First-principles data

tetragonal PdNiGeSi (P4mm, no. 99) by PET-OMat-S (machine-learned potential) => bulk modulus B0 140 GPa
ScGaN2 (P3m1) by SevenNet-l3i5 (machine-learned potential) => bulk modulus B0 150 GPa
hexagonal molybdenum phosphide (P-6m2, no. 187) by PET-MAD-S 1.6 (machine-learned potential) => bulk modulus B0 196 GPa; vs expt.: bulk modulus 213 GPa (WC-type hexagonal, powder, 300 K, high-pressure synchrotron XRD)
cubic AgTl4 (Im-3m, no. 229), pressurized to 2 GPa by GGA-PBEsol => bulk modulus B0 46 GPa
monoclinic TiSiN2O (Cc, no. 9) by GGA-PBEsol => bulk modulus B0 108 GPa
rutile WO2 (P42/mnm) by r²SCAN => bulk modulus B0 317 GPa
stishovite (silica) (P4_2/mnm, no. 136) by GGA-PBE => bulk modulus B0 270 GPa; vs expt.: bulk modulus 300 GPa (stishovite (rutile), piston displacement)
orthorhombic Fe3Co2Pd (Cmmm, no. 65) by PET-OMat-S (machine-learned potential) => bulk modulus B0 165 GPa
orthorhombic InBeN (Cmce, no. 64) by PET-MAD-S 1.6 (machine-learned potential) => bulk modulus B0 68 GPa
trigonal CdHg2SeTe2 (P3m1, no. 156) by GGA-PBE => bulk modulus B0 36 GPa
L12 Pt3Mn (Pm-3m, no. 221) by PET-OMat-S (machine-learned potential) => bulk modulus B0 189 GPa
hexagonal SrAu2 (P6/mmm, no. 191) by PET-OMAD-S (machine-learned potential) => bulk modulus B0 57 GPa
cubic WV2 (Fd-3m, no. 227) by GGA-PBE => bulk modulus B0 233 GPa
monoclinic Ga2Al3N2As3 (Cm, no. 8) by MACE-MPA-0+D3(BJ) (machine-learned potential) (remark: doubtful: it relaxed to a cell whose proportions differ from the given one's by over 8%) => bulk modulus B0 90 GPa
trigonal FeCoNi (P3m1, no. 156) by PET-OMat-S (machine-learned potential) => bulk modulus B0 168 GPa; vs expt.: FeCoNi (alloy, Fm-3m): bulk modulus 177 GPa (from single-crystal sound velocities)
Ba2ZrSnO6 (P4/mmm) by GGA-PBEsol => bulk modulus B0 159 GPa
LaScO3 (C2/m) by MACE-MPA-0 (machine-learned potential) => bulk modulus B0 109 GPa
In2GeGa2Te5 (R3m) by PET-OMat-S (machine-learned potential) => bulk modulus B0 40 GPa
trigonal HgMg3S3Se (P3m1, no. 156) by GGA-PBE => bulk modulus B0 51 GPa
tetragonal Fe2Pd3 (I4/mmm, no. 139) by EAM (force field) (remark: doubtful: it relaxed to a cell whose proportions differ from the given one's by over 8%) => bulk modulus B0 170 GPa
cubic ordered Sn0.875Si0.125 (P-43m, no. 215) by LDA => bulk modulus B0 50 GPa
hexagonal cadmium sulfide by revPBE+D3(BJ) => bulk modulus B0 58 GPa; vs expt.: bulk modulus 61.4 GPa (hexagonal, single crystal, 293 K, Reuss value from single-crystal elastic constants)
Ga4AsSb3 (P-43m) by GGA-PBEsol => bulk modulus B0 55 GPa
rock-salt hafnium nitride (Fm-3m, no. 225) by WC => bulk modulus B0 281 GPa; vs expt.: bulk modulus 306 GPa (rock salt, from single-crystal elastic constants)
SnSi3C2Ge2 (Cm) by PET-OMat-S (machine-learned potential) => bulk modulus B0 104 GPa
tetragonal CaZrB4C4 (P4/m, no. 83) by MACE-MPA-0 (machine-learned potential) => bulk modulus B0 206 GPa
tetragonal SrGeTi2O6 (P4mm, no. 99) by MACE-MPA-0 (machine-learned potential) (remark: doubtful: it relaxed to a cell whose proportions differ from the given one's by over 8%) => bulk modulus B0 69 GPa
cubic germanium nitride (I-43d, no. 220) by GGA-PBEsol (remark: doubtful) => bulk modulus B0 189 GPa; vs expt.: Ge3N4 (Fd-3m): bulk modulus 295 GPa (powder, high-pressure equation of state)
Ba2LuNbO6 (Fm-3m) by GGA-PBE => bulk modulus B0 142 GPa
cubic sulfur (Pm-3m, no. 221) by r²SCAN => bulk modulus B0 92 GPa; vs expt.: S (Fddd): bulk modulus 7.61 GPa (298 K)
tetragonal BaSrZrTiO6 (P4_2/mmc, no. 131) by rigid-ion Morse (force field) => bulk modulus B0 171 GPa
rhombohedral ordered Sn0.2Si0.8C (R3m, no. 160) by GFN1-xTB (tight binding) => bulk modulus B0 199 GPa